Calculated properties

Q: What does MS-PBEl give for a P-on-O substitution in fluorite-type AmO$_2$ (site fraction 1/16) (remark: doubtful: it includes the strain energy of another functional's geometry)?
A: The energy of substitution is 6.8 eV.

Q: What does AM05 give for a Ni-on-Fe substitution in FeCo$_4$ (P$\bar{6}$m2) (doped with 25% nickel)?
A: The electronic density of states near the Fermi level (within about 0.4 eV) is 1.238 states/eV per atom, the degree of spin polarisation around E$_F$ is -28.97 %, the net spin magnetisation per cell is 31.76 μB and the largest local spin magnetic moment μ$_{spin}$ is 2.207 μB.

Task: estimate the BEEF-vdW result for ZrNiSi (001) (I4/mmm) (12.9 Å slab) (remark: doubtful: it includes the strain energy of another functional's geometry).
Answer: surface formation energy 1.9 J/m²

Task: estimate the r²SCAN+rVV10 result for Bi substituting for P (4-fold site) in ThCo2P2 (P4/nmm) (1 in 12) (remark: doubtful: it includes the strain energy of another functional's geometry).
Answer: energy of substitution 4.0 eV

Task: estimate the DFT-HSE06 result for CaNbB$_4$ (11$\bar{2}$0) (P6/mmm) (6.2 Å slab) (remark: doubtful: it includes the strain energy of another functional's geometry).
Answer: surface formation energy 2.7 J/m²

Q: What does DFT-r2SCAN give for V3W5 (Im-3m)?
A: The electronic density of states near the Fermi level (within about 0.4 eV) is 0.640 states/eV per atom.

Task: estimate the DFT-r2SCAN result for Ba$_2$ThCu$_2$Se$_5$ (C2/m).
Answer: heat of formation -1.7 eV atom⁻¹

In the lab, Fe2P (hexagonal Fe2P type, P-62m) shows a saturation moment per atom of 0.9567 μB (magnetisation).
Q: What does DFT-HSE06 give for Fe$_2$P (Pnma)?
A: The net spin moment is 1.0 μB per atom.

Task: estimate the r²SCAN+D3(BJ)-ATM result for Nb$_3$V$_8$Mo (P3m1).
Answer: electronic density of states near the Fermi level (within about 0.4 eV) 0.818 states/eV per atom

Task: estimate the DFT-HSE06 result for La$_2$FeAlO$_6$ (I4/m) (remark: not the ground state).
Answer: heat of formation -3.1 eV atom⁻¹

Q: What does HISS give for Cu$_2$CdSiS$_2$Se$_2$ (110) (Fmm2) (5.5 Å slab) (remark: doubtful: it includes the strain energy of another functional's geometry)?
A: The surface formation energy is 0.5 J/m².

Task: estimate the SG4 result for Rb$_2$K$_2$CdP$_2$ (11$\bar{2}$0) (R$\bar{3}$m) (5.8 Å slab).
Answer: electron affinity (EA) 1.2 eV

Q: What does HSE12s give for Ba$_4$CaTa$_3$O$_{12}$ (Im$\bar{3}$m)?
A: The B$_0$ is 162 GPa.

Q: What does DFT-HSE06 give for a neutral vacant O site (site 2 of 4) in HfTiV$_2$O$_8$ (Imm2) (supercell size: 36 atoms)?
A: The net spin magnetisation per cell is 8 μB and the largest local spin magnetic moment μ$_{spin}$ is 1.491 μB.

Task: estimate the DFT-r2SCAN result for a film with its surfaces parallel to the (10$\bar{1}$0) planes of Ta$_2$Nb (film thickness ~12 Å, {211}-oriented with respect to the parent cubic axes, Zr in place of the outermost Ta).
Answer: vacuum work function 3.2 eV

Task: estimate the r²SCAN+D3(BJ)-ATM result for K$_3$OBr (100) (P4/mbm) (18.2 Å slab).
Answer: surface formation energy 0.4 J/m²